According to DFT-r2SCAN, IrPdB [Fdd2, No. 43] has a total magnetic moment per atom of 0.00 μ_B/atom. At the DFT-r2SCAN level, La2Bi [I4/mmm, No. 139] shows a total magnetic moment per atom of 0.34 μ_B/atom. According to r2SCAN+rVV10, Sb5Se [Imm2, No. 44] has a total magnetic moment per atom of 0.00 μ_B/atom. According to r2SCANh, Ag12Al11AsSe12S12 [P1] has a total magnetic moment per atom of 0.00 μ_B/atom. At the DFT-r2SCAN level, Sc2GeO5 [C2/c, No. 15] shows a total magnetic moment per atom of 0.00 μ_B/atom. According to DFT-PBEsol, Cu3Nb2O8 [P-1, No. 2] has a total magnetic moment per atom of 0.00 μ_B/atom. At the optB86b-vdW level, Li2CuP [P63/mmc, No. 194] shows a total magnetic moment per atom of 0.00 μ_B/atom. According to DFT-r2SCAN, ScCuAl [Imma] has a total magnetic moment per atom of 0.00 μ_B/atom. At the DFT-r2SCAN level, Ruddlesden-Popper Sr3Fe2O6 [I4/mmm, No. 139] shows a total magnetic moment per atom of 0.00 μ_B/atom. According to r2SCAN+rVV10, SrLaBi [I4/mmm] (remark: the magnetic order is undecided) has a total magnetic moment per atom of 0.22 μ_B/atom. According to r2SCAN+U, BiMnO3 [C2/c] has a total magnetic moment per atom of 0.80 μ_B/atom. Experiment gives BiMnO3 (C2/c) a saturation moment per atom of 0.784 μB (monoclinic distorted perovskite, magnetization). According to DFT-r2SCAN, Sc2Zr3Ge4 [P21/c, No. 14] has a total magnetic moment per atom of 0.00 μ_B/atom. At the DFT-r2SCAN level, Na2Sn(C2O4)2 [C2/c, No. 15] shows a total magnetic moment per atom of 0.00 μ_B/atom. According to r2SCAN+rVV10, NaZn2GaSe4 [I-4, No. 82] has a total magnetic moment per atom of 0.00 μ_B/atom. At the r2SCAN+rVV10 level, alpha-AgGaO2 [R-3m] shows a total magnetic moment per atom of 0.00 μ_B/atom. At the r2SCAN+rVV10 level, Cd5SeS4 [Cmc21, No. 36] shows a total magnetic moment per atom of 0.00 μ_B/atom.